Compound & Symmetry & Functional & Remark & Result & measured \\
\hline
AgBiS2 & I41/amd & r²SCAN & - & E_f -0.28 eV per atom & AgBiS2 (phase not stated): formation enthalpy = -118.6 kJ/mol (298 K, EMF) \\
BaZn2F7 & Cmmm & r²SCAN & - & E_f -2.77 eV per atom & - \\
tetragonal BaCaZn & I4mm & r²SCAN & - & interband contribution to ε_2 at 3 eV 4.3; interband contribution to ε_2 at 5 eV 3.4 & - \\
hexagonal YbCuSb & P6_3/mmc & HSE & - & computed bandgap 0.00 eV & - \\
LaNi3Ga4 & P4/mmm & r²SCAN & - & nearest-neighbour spacing d(Ni–Ni) 2.41 Å; nearest-neighbour bond length d(Ni–Ga) 2.44 Å; nearest-neighbour bond length d(La–Ni) 3.12 Å & - \\
Mg2GaGe & P21/m & r²SCAN & metallic, and in good metals electrons carry most of the heat & Pugh's ductility index (B/G) 1.73; longitudinal wave speed c_L 5.08 km/s; transverse sound velocity 2.90 km/s; average speed of sound 3.22 km/s; Debye temperature 355 K; lower limit of lattice thermal conductivity 0.83 W/m·K & - \\
monoclinic CuAgZn & C2/m & r²SCAN & - & E_f 0.00 eV per atom & - \\
orthorhombic Sc2InSi & Amm2 & r²SCAN & - & reflectance dip wavelength 740 nm; reflectivity at the dip wavelength 42 % & - \\
orthorhombic HfMnB4 & Pbam & r²SCAN & - & stiffness coefficient c11 552 GPa; stiffness coefficient c12 99.0 GPa; stiffness coefficient c13 111 GPa; stiffness coefficient c22 546 GPa; stiffness coefficient c23 115 GPa; stiffness coefficient c33 436 GPa & - \\
triclinic K2Mg(SO4)2·2H2O & P-1 & r²SCAN & - & energy above the hull (EAH) 6 meV/atom; crystal binding energy relative to isolated atoms 4.24 eV per atom; mass per unit volume 2.53 g cm⁻³ & - \\
monoclinic Sr2ZnMoO6 & P2_1/c & HSE & - & computed direct gap E_g^dir 3.85 eV; computed E_g^SOC 3.65 eV & Sr2ZnMoO6 (I4/m): band gap = 2.7 eV (powder, diffuse reflectance) \\
orthorhombic GdCoH3 & Cmcm & r2SCAN shifted to the HSE06 gap & - & long-wavelength limit of the optical refractive index n_∞ 3.82; high-frequency relative permittivity 14.6; index of refraction at 589 nm 3.89; birefringence in the long-wavelength limit 0.600; refractive-index anisotropy at 589 nm 2.102; threshold energy for direct absorption of 1 per micrometer 0.82 eV & - \\
La2Ni5Zn5 & Pmmm & r²SCAN & - & density of states at the Fermi level 0.62 per eV per atom & - \\
orthorhombic TlInI2 & Amm2 & r2SCAN+rVV10 & - & Pugh's ductility index (B/G) 2.05; longitudinal wave speed c_L 2.21 km/s; transverse sound velocity 1.20 km/s; average speed of sound 1.34 km/s; Debye temperature 120 K; lower limit of lattice thermal conductivity 0.23 W/m·K & - \\
orthorhombic LaMgAuZn2 & Imm2 & r²SCAN & - & real permittivity ε′ at 633 nm -8.4; imaginary permittivity ε″ at 633 nm 15 & - \\
monoclinic Rb2NaCo(CN)6 & P2_1/c & r²SCAN & - & shear modulus 8.3 GPa; Young's modulus E 21.9 GPa; negative ratio of transverse to axial strain 0.33; mass per unit volume 2.36 g cm⁻³; bulk modulus under hydrostatic loading 20.9 GPa; universal elastic anisotropy index 0.62 & - \\
monoclinic KRhNpSe3 & P2_1/m & r2SCAN+rVV10 & - & nearest-neighbour bond length d(Rh–Se) 2.45 Å; nearest-neighbour bond length d(Np–Se) 2.84 Å; nearest-neighbour bond length d(K–Se) 3.28 Å & - \\
monoclinic KEu2TaO6 & C2/m & r²SCAN & - & 3p-projected electron count per K site in the occupied bands 5.9; band center ε_3p − E_VBM of occupied K states -12.53 eV; 5d-projected electron count per Eu site in the occupied bands 1.1; band center ε_5d − E_VBM of occupied Eu states -3.06 eV; 4f-projected electron count per Eu site in the occupied bands 6.2; band center ε_4f − E_VBM of occupied Eu states -1.07 eV & - \\
monoclinic SrPb2MnBr8 & P2/m & r2SCAN+U+rVV10 shifted to the HSE06 gap & - & threshold energy for direct absorption of 1 per micrometer 4.05 eV; computed blueshift of the absorption onset from the bandgap 0.18 eV; threshold energy for direct absorption of 10 per micrometer 4.42 eV; direct contribution to the absorption coefficient at 589 nm 0.00 per μm; theoretical maximum power conversion efficiency of a 0.5 μm thick solar cell from direct absorption 0.0 % & - \\
monoclinic K2ScNpTe4 & P2/m & r2SCAN+rVV10 & - & conduction-band effective mass 0.65 mₑ & - \\
monoclinic MgPd2In6 & C2/m & r²SCAN & - & interband contribution to ε_2 at 0.5 eV 72; interband contribution to ε_2 at 0.75 eV 70; interband contribution to ε_2 at 1 eV 49; interband contribution to ε_2 at 1.25 eV 41; interband contribution to ε_2 at 1.5 eV 39; interband contribution to ε_2 at 2 eV 23 & - \\
YRhZn & P-62m & r²SCAN & - & hyperbolic window width 0.00 eV; average interband contribution to Im(ε) in the 800–2500 nm range 43 & - \\
triclinic C13H8ClF2NO & P-1 & HSE & - & computed direct gap E_g^dir 3.81 eV; computed E_g^SOC 3.80 eV & - \\
orthorhombic TaNi6Zn5 & Cmmm & r²SCAN & - & density of states at the Fermi level 0.39 per eV per atom & - \\